Simulation summary

Crystal & Space group & Case & Theory & Remark & Result & observed \\
\hline
TiS$_{3}$ & No. 11 & +3.6% shear deformation between [100] and [010] & LC-ωPBE & - & calculated smallest direct gap 5.754 eV & TiS3 (P21/m): optical gap 1.07 eV (at an unstated temperature, from the photocurrent's spectrum, on interconnected ribbons) \\
InBPSb & No. 115 & - & r²SCAN & - & volume 20.9 Å³ per atom & - \\
La$_{3}$AsOS$_{2}$ & No. 12 & - & r²SCAN & - & formation energy -2.54 eV per atom & - \\
CsAlS$_{2}$ & No. 15 & [010] axis strained uniaxially by -0.75% & GLLB-SC & - & calculated band gap 6.56 eV & - \\
YGaO$_{3}$ & No. 221 & using the LaGaO$_{3}$ cell parameters & BEEF-vdW & - & mean electron effective mass 0.56 electron masses & - \\
Co4PtPdNi2 & Cmmm & at 10 GPa & PBEsol+SOC & - & calculated band gap 0.00 eV & - \\
Ba$_{4}$Pt & No. 221 & +0.75% (001) biaxial strain & r²SCAN & - & density of states within about 0.2 eV of the Fermi level 0.753 states/eV per atom; energy relative to the unstrained cell 0.656 meV/atom; mean in-plane stress, positive in tension 0.261 GPa & - \\
Pd$_{7}$Al & No. 2 & - & PET-MAD-S 1.6 (machine-learned potential) & - & lowest optical phonon at the zone centre (negative if imaginary) 80.33 cm⁻¹ & - \\
C4H5N3O5 & P-1 & - & HLE16 & doubtful & hole mass (harmonic mean over directions) 5.067 m_e & - \\
Ag$_{2}$CuIn & No. 123 & - & SCAN & - & density of states within about 0.2 eV of the Fermi level 0.281 states/eV per atom & - \\
Pb$_{2}$SiGe$_{2}$ & No. 8 & uniaxial [100] strain of +2%, laterally clamped & GGA-PBEsol & doubtful: the k-mesh, or the interpolation on it, may be too coarse & density of states within about 0.2 eV of the Fermi level 0.180 states/eV per atom & - \\
Hf$_{2}$Co$_{3}$Ga & No. 166 & - & BEEF-vdW & - & density of states within about 0.2 eV of the Fermi level 0.800 states/eV per atom & - \\